{"compound": "Cd3HgS3Se", "space_group": "Cm, monoclinic", "system": "(010)-oriented surface, 4.2 Å slab", "method": "r²SCAN", "surface energy [J/m²]": 0.3}
{"compound": "Sc2RuSn", "space_group": "P4/mmm, tetragonal", "system": "(110)-oriented surface, 9.1 Å slab", "method": "r²SCAN", "work function [eV]": 4.0}
{"compound": "Mg3Y3ZnSi2", "space_group": "P-62m", "method": "GGA-PBEsol", "volume [Å³ per atom]": 21}
{"compound": "PtTe", "space_group": "P42/mmc", "system": "(101) surface, 10.2 Å film", "method": "HISS", "remark": "doubtful: it includes the strain energy of another functional's geometry", "surface energy [J/m²]": 0.7}
{"compound": "ZrSn3S7Se", "space_group": "Pm, monoclinic", "system": "nanosheet, 2-layer stack", "method": "rVV10", "calculated smallest direct gap [eV]": 0.614}
{"compound": "YbNi2Ge2", "space_group": "I4/mmm, tetragonal", "system": "(100)-oriented surface, 8.0 Å slab", "experimental value": "bulk YbNi2Ge2 (I4/mmm): band gap 0 eV (a metal, no gap)", "method": "HSE", "calculated band gap [eV]": 0.0}
{"compound": "PbAt2", "space_group": "P63mc", "method": "GGA-PBEsol", "electron effective mass [electron masses]": 0.20}
{"compound": "Hf2ZnIn", "system": "(110) film, about 8 Å thick, with Ga for the outermost In", "method": "v2-sregTM", "density of states within about 0.2 eV of the Fermi level [states/eV per atom]": 0.894}
{"compound": "Bi2Sb2STe5", "space_group": "Cm, monoclinic", "system": "As incorporated on the Te sublattice (site 5 of 5), sublattice concentration 1/15", "method": "r2SCAN+D3(BJ)", "remark": "doubtful", "substitution energy [eV]": 0.8}
{"compound": "Ca2Zn3Ge", "space_group": "Pmc2_1, orthorhombic", "system": "(110)-oriented surface, 7.6 Å slab", "method": "HSE", "calculated band gap [eV]": 0.0}
{"compound": "ZrSnTe4", "space_group": "Cmc2_1, orthorhombic", "method": "HSE", "remark": "doubtful: it includes the strain energy of another functional's geometry", "formation energy [eV per atom]": -0.7}
{"compound": "Ru2CoNi2Al3", "space_group": "R3m, rhombohedral", "system": "(11-20)-oriented surface, 8.2 Å slab", "method": "SevenNet-0 (machine-learned potential)", "surface energy [J/m²]": 1.9}